Benchmark for Tm4Mo4O11 (Pbam)

Volume: experiment: 12.32 Å³/atom (293 K, diffraction) | calculated: r2SCANh 12.06 Å³/atom